compound & symmetry & system & method & remark & result & experimental value \\
\hline
Sc2HfGa5 & I4mm & - & optB88-vdW & doubtful: it includes the strain energy of another functional's geometry & enthalpy of formation -0.49 eV/atom & - \\
CaZnGe & P63/mmc & - & AM05 & - & V/N 21.1 Å³ per atom & - \\
delafossite ScCuO$_2$ & R$\bar{3}$m & -1.2% uniaxial strain along [0001] & PET-MAD-S 1.6 (machine-learned potential) & - & V/N 12.7 Å³ per atom & unstrained ScCuO2 (R-3m): volume 12.75 Å³/atom (diffraction) \\
orthorhombic Ba$_2$Pt$_2$SnSbGe$_4$ & Amm2 & - & DFT-r2SCAN & - & lowest optical phonon frequency at Γ (imaginary shown as negative) 65.13 cm-1 & - \\
half-Heusler TiPtGe & F-43m & -3% biaxial strain in the (110) plane & DFT-HSE06 & - & calculated energy band gap 1.46 eV & - \\
trigonal InGaBP$_3$ & P3m1 & - & DFT-PBEsol & - & lowest optical phonon frequency at Γ (imaginary shown as negative) 55.01 cm-1; isotropic average of the lattice thermal conductivity tensor at 300 K 8.548 W/(m K); κ$_{lat}$ ⊥ c at 300 K 8.785 W/(m K); c-axis lattice thermal conductivity at 300 K 8.074 W/(m K); directionally averaged lattice thermal conductivity at 300 K without isotope scattering 8.642 W/(m K) & - \\
Pb3SSe2 & C2/c & - & DFT-HSE06 & - & calculated lowest direct bandgap 0.819 eV & - \\
hexagonal TiVInC & P6$_3$mc & - & DFT-r2SCAN & - & V/N 14.1 Å³ per atom & - \\
monoclinic Li$_3$Ag$_2$AuF$_6$ & C2/m & - & r²SCAN+D3(BJ)-ATM & - & enthalpy of formation -2.12 eV/atom & - \\
TaP & Pnma & - & HISS & - & V/N 15.8 Å³ per atom & - \\
InAsSnS & R3m & - & AM05 & doubtful: it includes the strain energy of another functional's geometry & enthalpy of formation -0.18 eV/atom & - \\
CrB-type YCo & Cmcm & - & r²SCAN+SOC & - & V/N 20.1 Å³ per atom & - \\